Computed values

* Sr2GaGe (Amm2, No. 38), using the Ca2GaGe cell parameters: r2SCAN mean nearest-neighbour distance 2.847 Å, mean Sr-site bond distance (CN = 7) 3.175 Å
* Hg2ZnSeTe2 (Imm2, No. 44): HSE06 calculated min. direct gap 0.357 eV, hole effective mass (harmonic mean over directions) 0.081 m_e
* rock-salt ScSe: vdW-DF-cx atomic volume 19.9 Å³/atom [experiment: volume = 20.09 Å³/atom (diffraction)]
* SrCu2O2 (I41/amd, No. 141), uniaxial strain ∥ [001]: -1%: PBEsol calculated min. direct gap 1.778 eV [experiment: unstrained SrCu2O2 (tetragonal, I41/amd): band gap = 3.3 eV (direct)]